Within r2SCAN+rVV10, trigonal AsNiTe in P3m1 is found to have a volume of 19.7 Å³/atom. rhombohedral Ba2BiO6Sc in R-3 (+1% (0001) biaxial strain) was studied in HSE, where its volume equals 14.8 Å³/atom. Within SCAN+rVV10, rhombohedral CdHfN2 in R-3m (+1.6% (0001) biaxial strain) is found to have a volume of 12.7 Å³/atom. Within MACE-MPA-0 (machine-learned potential), tetragonal Al2OY4 in I4/mmm is found to have a volume of 24.2 Å³/atom. orthorhombic LaNO2Zr in I2_12_12_1 was studied in vdW-DF-cx, where its volume equals 14.1 Å³/atom. half-Heusler AsIrTi in F-43m (+1% (001) biaxial strain) was studied in GGA-PBEsol, where its volume equals 17.1 Å³/atom. RbCu3S2 in C2/m was studied in GGA-PBEsol, where its volume equals 17.9 Å³/atom. orthorhombic Cs4H4PdPt in Cmmm was studied in LDA, where its volume equals 23.5 Å³/atom. Within HSE, monoclinic BrH4IK6 in C2/m is found to have a volume of 29.1 Å³/atom. SrInAlSe4 in P4/nbm was studied in PET-MAD-S 1.6 (machine-learned potential), where its volume equals 28.9 Å³/atom. ZrGaAl2 in I4/mmm was studied in r²SCAN, where its volume equals 17.5 Å³/atom. In the lab, Ca3NBi (Pm-3m) shows a volume of 23.36 Å³/atom (diffraction). Within OFR2, Ca3NBi in P63/mmc is found to have a volume of 24.3 Å³/atom. Within r2SCAN+rVV10, monoclinic Ag2GeTe3 in Cm is found to have a volume of 30.8 Å³/atom. Within WC, hexagonal CInTiV in P6_3mc is found to have a volume of 13.8 Å³/atom. Within rVV10, monoclinic ordered Zr0.5Ti0.5Te2 in P2/m is found to have a volume of 29.7 Å³/atom. tetragonal NiPtTiZn in I-4m2 (-1.5% uniaxial strain parallel to [100]) was studied in SevenNet-0 (machine-learned potential), where its volume equals 14.0 Å³/atom. Within r2SCAN+rVV10, double perovskite CoFeLa2O6 in R-3 is found to have a volume of 11.4 Å³/atom. Ga2AlAsSb2 in Imm2 was studied in HISS, where its volume equals 26.4 Å³/atom. orthorhombic ordered BeTe0.75Se0.25 in Amm2 (+3% (010) biaxial strain) was studied in AM05, where its volume equals 22.6 Å³/atom. Experimentally, unstrained B2Os (Pmmn) has a volume of 9.18 Å³/atom (diffraction). orthorhombic B2Os (+1% (001) biaxial strain) was studied in r²SCAN, where its volume equals 9.3 Å³/atom. Within HISS, rhombohedral AlGa3InSb5 in R3m (+2% (0001) biaxial strain) is found to have a volume of 30.6 Å³/atom. Within rev-vdW-DF2, rhombohedral AlAuS2 in R-3m is found to have a volume of 19.5 Å³/atom. Measurements on unstrained CSi (P3m1) find a volume of 10.33 Å³/atom (diffraction). 15R-CSi (+0.8% uniaxial strain parallel to [11-20]) was studied in SevenNet-l3i5 (machine-learned potential), where its volume equals 10.5 Å³/atom. TaSnSe2 in P-6m2 (-2.25% uniaxial strain along [1-100]) was studied in rev-vdW-DF2, where its volume equals 23.8 Å³/atom. tetragonal AlAsB2P2 in I-4m2 (+3% (100) biaxial strain) was studied in r²SCAN, where its volume equals 15.9 Å³/atom. Within SG4, cubic BiCuSn in F-43m (at 3 GPa) is found to have a volume of 22.7 Å³/atom. Within GGA-PBEsol, rhombohedral CaGe2Zn in R-3m is found to have a volume of 20.6 Å³/atom. Within r²SCAN, orthorhombic SSe2Sr3 in Immm is found to have a volume of 29.8 Å³/atom. monoclinic C3Mo2Ti2 in C2/m (+2.25% (001) biaxial strain) was studied in SG4, where its volume equals 11.4 Å³/atom. In the lab, unstrained GaS (P63/mmc) shows a volume of 21.57 Å³/atom (diffraction). rhombohedral GaS in R3m (-1.5% (0001) biaxial strain) was studied in rev-vdW-DF2, where its volume equals 21.2 Å³/atom. Within SevenNet-0 (machine-learned potential), PbMoF6 in R-3 is found to have a volume of 19.3 Å³/atom. Within r²SCAN, rhombohedral Cu2Ga4Sc in R-3m is found to have a volume of 15.7 Å³/atom.